Calculated properties

According to PBEsol, BiNa₂SeTe₃Y (space group Pm) (biaxially strained by +2% in the (010) plane) has a low-frequency dielectric constant of 23.3.
At the LDA level, B3 beryllium telluride shows a low-frequency dielectric constant of 8.4.
At the r2SCAN level, Cl₆KPb₂Tl (space group R3) (biaxially strained by +1% in the (101̄0) plane) shows a low-frequency dielectric constant of 18.4.
At the r²SCAN+D4 level, CdH₅KNa₂ (space group Immm) (at the lattice parameters of KNa₂MgH₅) shows a low-frequency dielectric constant of 13.2.
At the r2SCAN level, Ag₂AlF₆Na (space group R3̄) shows a low-frequency dielectric constant of 8.4.
According to r2SCAN, ordered Mg₀.₅Zn₀.₅Se₀.₅S₀.₅ (space group P1) (biaxially strained by +2.4% in the (001) plane) has a low-frequency dielectric constant of 9.4.
According to PBEsol, MgNb2O6 (space group P21/c) has a low-frequency dielectric constant of 23.8. In the lab, MgNb2O6 (Pbcn) shows a static permittivity of 21.7 (powder, microwave dielectric measurement).
According to PBEsol, Ga₃O₈ScZn₂ (space group R3̄m) has a low-frequency dielectric constant of 12.8.
At the r2SCAN level, ordered Cd₀.₅Zn₀.₅S₀.₇₅Se₀.₂₅ (space group Pm) shows a low-frequency dielectric constant of 9.1.
At the PBEsol level, F₉LuSc₂ (space group R3̄) shows a low-frequency dielectric constant of 35.1.
According to PBEsol, Rb2PdS2 (space group Immm) (+0.5% uniaxial strain along [100]) has a low-frequency dielectric constant of 9.4.
According to PBEsol, ordered BeSe₀.₅Te₀.₅ (space group I4̄2d) (biaxially strained by +2.25% in the (100) plane) has a low-frequency dielectric constant of 8.5.